HSE06 run on Mg2PCl [I-42d] finished: calculated band gap = 2.67 eV
r2SCAN run on inverse spinel CuCo2O4 [Imma] finished: ΔHf = -1.10 eV per atom
r²SCAN+U run on MnAuF5 [C2/c] finished: atomic volume = 15.2 Å3/atom
r2SCAN run on Ca5SiSb2 [R-3m] finished: mass density = 2.99 g/cm^3, formation energy with respect to competing phases = 54 meV per atom, cohesive energy per atom = 3.47 eV per atom
r²SCAN+rVV10 run on PbHg2Br2 [Pnma] finished: mass density = 8.41 g/cm^3, cohesive energy per atom = 2.07 eV per atom, density of states at the Fermi level = 0.03 per eV per atom
r²SCAN+U run on ilmenite NiTiO3 finished: atomic volume = 10.1 Å3/atom; vs measured: volume = 10.11 Å³/atom (diffraction)
r²SCAN+U run on MnWO4 [Cc] finished: ΔHf = -2.16 eV per atom; vs measured: MnWO4 (monoclinic, P2/c): formation enthalpy = -1305 kJ/mol (298 K)
HSE06 run on NaCaBi [F-43m] finished: atomic volume = 35.1 Å3/atom
r²SCAN+rVV10 run on RbSnIO6 [P6322] finished: atomic volume = 16.8 Å3/atom
r²SCAN+rVV10 run on tetragonal Mn2RhSn [I-4m2] finished: mass density = 8.89 g/cm^3, formation energy with respect to competing phases = -21 meV per atom, cohesive energy per atom = 4.42 eV per atom, density of states at the Fermi level = 0.41 per eV per atom
r2SCAN run on Lu3Pt5Al6 [R-3m] finished: mass density = 10.47 g/cm^3, formation energy with respect to competing phases = 129 meV per atom, cohesive energy per atom = 5.56 eV per atom, density of states at the Fermi level = 0.47 per eV per atom
r2SCAN run on Na3Nb2O4 [R-3m] finished: ΔHf = -2.13 eV per atom
r2SCAN run on CuBS2 [I-42d] finished: ΔHf = -0.45 eV per atom
PBEsol run on Cu2B2SeS3 [C2] finished: constant-volume pressure rise per kelvin at 300 K from DFT-PBEsol = 2.76 MPa/K
r²SCAN+D4 run on (P4N4Br8)(BrCl)2 [P-1] finished: mass density = 3.18 g/cm^3, formation energy with respect to competing phases = 91 meV per atom
r²SCAN+rVV10 run on NaLaTc2O6 [R-3] finished: ΔHf = -2.35 eV per atom